First-principles data

[r2SCAN+rVV10] K2SnSb2Se6 in P-3: shear modulus = 14 GPa, Young's modulus = 36 GPa
[r2SCAN+rVV10] Li2BaMg3 in P6/mmm: shear modulus = 11 GPa, Young's modulus = 29 GPa
[r2SCAN meta-GGA] Pd5Zn2Al in Pbam: shear modulus = 53 GPa, Young's modulus = 143 GPa
[r2SCAN meta-GGA] Ba2Mg16Ga in C2/m: shear modulus = 25 GPa, Young's modulus = 61 GPa
[r2SCAN meta-GGA] AgInSnSe4 in I-4: shear modulus = 15 GPa, Young's modulus = 37 GPa
[r2SCAN meta-GGA] NiZnSn in F-43m: shear modulus = 40 GPa, Young's modulus = 108 GPa
[r2SCAN meta-GGA] Nd5Ga3 in I4/mcm: shear modulus = 22 GPa, Young's modulus = 57 GPa
[r2SCAN meta-GGA] X2-Lu2SiO5 in C2/c: shear modulus = 68 GPa, Young's modulus = 169 GPa; vs measured: shear modulus 71 GPa (polycrystal, 295 K, impulse excitation), Young's modulus 176 GPa (polycrystal, 295 K, impulse excitation)
[r2SCAN+rVV10] NbON in I41md: shear modulus = 62 GPa, Young's modulus = 169 GPa
[r2SCAN+rVV10] La2Rh2In in P4/mbm: shear modulus = 27 GPa, Young's modulus = 74 GPa
[r2SCAN meta-GGA] BiHgO3 in R-3c: shear modulus = 48 GPa, Young's modulus = 129 GPa
[r2SCAN meta-GGA] BiAl31N32 in P-43m: shear modulus = 111 GPa, Young's modulus = 282 GPa
[r2SCAN+rVV10] AgAlTeSe in Cc: shear modulus = 17 GPa, Young's modulus = 46 GPa
[r2SCAN+rVV10] Cs2HgPdBr6 in I4/mmm: shear modulus = 10 GPa, Young's modulus = 26 GPa
[r2SCAN meta-GGA] Pr3Pt8Pb in R3m: shear modulus = 56 GPa, Young's modulus = 150 GPa
[r2SCAN meta-GGA] Ta2NbC3 in P63/mmc: shear modulus = 191 GPa, Young's modulus = 480 GPa
[r2SCAN+rVV10] Ca2YSe3 in P-3m1: shear modulus = 42 GPa, Young's modulus = 103 GPa
[r2SCAN meta-GGA] MoMnAs2 in Pmn21: shear modulus = 81 GPa, Young's modulus = 199 GPa
[r2SCAN+rVV10] Cs2Mg3SnP4 in Cm: shear modulus = 24 GPa, Young's modulus = 60 GPa
[r2SCAN meta-GGA] YHf3Ir2 in Fd-3m: shear modulus = 36 GPa, Young's modulus = 98 GPa
[r2SCAN+rVV10] Cd4MnTeSe4 in I-4: shear modulus = 14 GPa, Young's modulus = 39 GPa
[r2SCAN+rVV10] V5Mo4Al in P4/mmm: shear modulus = 77 GPa, Young's modulus = 205 GPa
[r2SCAN meta-GGA] CuAuSn in I4/mmm: shear modulus = 34 GPa, Young's modulus = 93 GPa
[r2SCAN meta-GGA] Ba4Lu6O13 in Iba2: shear modulus = 56 GPa, Young's modulus = 144 GPa